Computed values

With hybrid DFT (HSE06), we obtain for monoclinic Y2O3 (C2/m, #12) a volume of 14 Å³/atom. As measured, Y2O3 (Ia-3) has a volume of 14.89 Å³/atom (diffraction).